Computed values

Crystal & Symmetry & Case & Method & Remark & Volume per atom [Å³ per atom] & measured \\
\hline
TiRh4Zn2Mg & P4/mmm & - & DFT-PBEsol & - & 13.7 & - \\
CrB-type vanadium monoboride & - & under uniaxial strain of -2.4% in the [010] direction & hybrid DFT (HSE06) & - & 8.7 & unstrained VB (Cmcm): volume = 9.16 Å³/atom (295 K, diffraction) \\
Cd₂Sn₂As₂BiSb & No. 5 & under uniaxial strain of +2.4% in the [100] direction & PBE0 & - & 32.3 & - \\
CdWN2 & P63mc & - & hybrid DFT (HSE06) & - & 11.8 & - \\
Sc2TeS & R3m & - & r²SCAN+D3(BJ)-ATM & - & 20.8 & - \\
Pb₂HfTiO₆ & No. 44 & - & DFT (r2SCAN) & - & 14.2 & - \\
cubic magnesium hexafluorozirconate & - & - & DFT-PBEsol & - & 15.9 & - \\
NaAg₂TlCl₆ & No. 146 & - & r²SCAN+SOC & - & 24.9 & - \\
SiSSe & C2/m & -4.5% biaxial strain in the (001) plane & HSE06+D3 & - & 25.9 & - \\
V₂NbMoSi₄ & No. 25 & - & TPSS & - & 14.1 & - \\
Zn₃Ga₂Se₆ & No. 146 & - & DFT-PBEsol & - & 23.4 & - \\
Mn4GaC & I422 & - & hybrid DFT (HSE06) & not the ground state; doubtful & 9.9 & - \\
VSnO₄ & No. 65 & - & DFT (r2SCAN) & - & 10.9 & - \\
KGaH₂ & No. 63 & - & DFT (r2SCAN) & - & 18.0 & - \\
Ga₇NP₃Bi₃ & No. 160 & - & PET-OMat-S (machine-learned potential) & - & 24.5 & - \\
In₂BN₂P & No. 44 & - & DFT-PBEsol & - & 14.1 & - \\
V₂Rh₃ & No. 71 & at 16 gigapascals & hybrid DFT (HSE06) & - & 12.6 & - \\
ordered Sc₀.₂Ga₀.₈N & No. 87 & - & PET-OMAD-S+D3(BJ) (machine-learned potential) & - & 9.6 & - \\
Sr₂AgO₄ & No. 139 & - & r²SCAN+rVV10 & - & 14.3 & - \\
PtRhB2 & I-4m2 & at 3 GPa & hybrid DFT (HSE06) & - & 13.1 & - \\
Ti₂CuGe & No. 123 & -1% (001) biaxial strain & DFT (r2SCAN) & - & 14.6 & - \\
NaRhSe₂ & No. 166 & - & DFT-PBEsol & - & 20.1 & - \\
NaSr₂AgCl₆ & No. 146 & - & vdW-DF2 & - & 30.0 & - \\
gamma-iron disilicide & - & +1.2% (001) biaxial strain & DFT (r2SCAN) & - & 12.8 & unstrained FeSi2 (P4/mmm): volume = 12.88 Å³/atom (diffraction) \\